Simulation summary

When the point defect V_Mo (q = 0) (site 2 of 2) in Mo1 N2 Ta1 (P3m1, No. 156) (32-atom simulation cell) is calculated with DFT-PBE, the electronic density of states near the Fermi level (within about 0.4 eV) is 0.347 states/eV per atom.
We ran DFT (LDA) on a sheet of ordered TiSTe0.75Se0.25 and found that its electronic density of states near the Fermi level (within about 0.4 eV) is 0.672 states/eV per atom.
We ran DFT (r2SCAN) on the point defect B_i (q = 0) in beryllium (Be) (P63/mmc, No. 194) (72-atom simulation cell) and found that its electronic density of states near the Fermi level (within about 0.4 eV) is 0.077 states/eV per atom.
We ran DFT-PBE on the point defect V_Ni (q = 0) in marcasite-type nickel diantimonide (24-atom simulation cell) and found that its electronic density of states near the Fermi level (within about 0.4 eV) is 0.477 states/eV per atom.
We ran DFT (LDA) on Hg1 Se1 Sn1 Te1 (Pm, No. 6) (biaxially strained by -1.6% in the (100) plane (tetragonal {100})) (remark: doubtful) and found that its electronic density of states near the Fermi level (within about 0.4 eV) is 0.348 states/eV per atom.
When the point defect Nb_i (q = 0) in Nb2AlC MAX phase (32-atom simulation cell) is calculated with DFT-PBEsol, the electronic density of states near the Fermi level (within about 0.4 eV) is 0.395 states/eV per atom.
When Ni1 Ru1 Si2 (P4/mmm, No. 123) is calculated with revPBE, the electronic density of states near the Fermi level (within about 0.4 eV) is 0.370 states/eV per atom.
When S4 V1 W1 (P-6m2, No. 187) is calculated with PBE+D3(BJ), the electronic density of states near the Fermi level (within about 0.4 eV) is 0.289 states/eV per atom, the electron spin polarization in an energy window around EF is -20.41 % and the largest atomic spin magnetic moment is 0.684 Bohr magnetons.
When the point defect Br_Te (next to 3 Ge and 3 In) in Ge1 In2 Te4 (R3m, No. 160) (6.25% Br-doped) is calculated with DFT (LDA) (remark: doubtful: the average over energy may be far from the value at the Fermi level itself, and can even change the other way), the electronic density of states near the Fermi level (within about 0.4 eV) is 0.262 states/eV per atom.
We ran DFT (r2SCAN) on the point defect Co_Pt in pyrite-type platinum diantimonide (sublattice concentration 1/8) and found that its electronic density of states near the Fermi level (within about 0.4 eV) is 0.266 states/eV per atom.
We ran DFT-PBE on the point defect Cl_Te in a sheet of Hf1 Se1 Te1 (14.3% Cl-doped) (remark: doubtful) and found that its electronic density of states near the Fermi level (within about 0.4 eV) is 0.226 states/eV per atom.
When C1 N2 Ta3 (Imm2, No. 44) is calculated with DFT-PBEsol, the electronic density of states near the Fermi level (within about 0.4 eV) is 0.394 states/eV per atom.
When the point defect V_Al (q = 0) in CaF2-type platinum dialuminide (48-atom simulation cell) is calculated with DFT-PBEsol, the electronic density of states near the Fermi level (within about 0.4 eV) is 0.382 states/eV per atom.
We ran DFT-PBEsol on the point defect N_C in C2 F1 Ti3 (P-4m2, No. 115) (sublattice concentration 1/8) and found that its electronic density of states near the Fermi level (within about 0.4 eV) is 0.711 states/eV per atom.
We ran DFT-PBE on Co3 Mo1 Ni3 Ta1 (Amm2, No. 38) and found that its electronic density of states near the Fermi level (within about 0.4 eV) is 0.790 states/eV per atom.
We ran DFT (LDA) on alpha-ZrSi (Pnma) and found that its electronic density of states near the Fermi level (within about 0.4 eV) is 0.320 states/eV per atom.
In the lab, Fe3Si (Fm-3m) shows an ordered moment of 1.2 μB (for Fe). When triiron silicide (Fe3Si) (Fm-3m, No. 225) is calculated with DFT (LDA), the electronic density of states near the Fermi level (within about 0.4 eV) is 0.978 states/eV per atom and the largest atomic spin magnetic moment is 2.281 Bohr magnetons.
We ran DFT (r2SCAN) on the point defect V_Pt (q = 0) in B20 PtAl (32-atom simulation cell) and found that its electronic density of states near the Fermi level (within about 0.4 eV) is 0.232 states/eV per atom.
We ran revPBE on Ni substituting for Cu in Be2Cu (Fd-3m) (1 in 8) and found that its electronic density of states near the Fermi level (within about 0.4 eV) is 0.189 states/eV per atom.
We ran WC on ZrNbSi2 (Pmc21) and found that its electronic density of states near the Fermi level (within about 0.4 eV) is 0.482 states/eV per atom.
We ran DFT (r2SCAN) on Hg1 Li2 Na1 (Fm-3m, No. 225) and found that its electronic density of states near the Fermi level (within about 0.4 eV) is 0.435 states/eV per atom.
When Fe6 Li1 Si4 (R-3m, No. 166) is calculated with PW91, the electronic density of states near the Fermi level (within about 0.4 eV) is 0.730 states/eV per atom, the electron spin polarization in an energy window around EF is -59.45 % and the largest atomic spin magnetic moment is 1.526 Bohr magnetons.
We ran DFT (LDA) on As1 Ca1 P2 (C2/m, No. 12) and found that its electronic density of states near the Fermi level (within about 0.4 eV) is 0.093 states/eV per atom.
When a neutral Ti vacancy (site 3 of 3) in Ti3MoSi4 (Pmmm) (under -1.5% of biaxial strain in the (010) plane (on the ordered crystal's own axes), 32-atom cell) is calculated with DFT (r2SCAN), the electronic density of states near the Fermi level (within about 0.4 eV) is 0.534 states/eV per atom.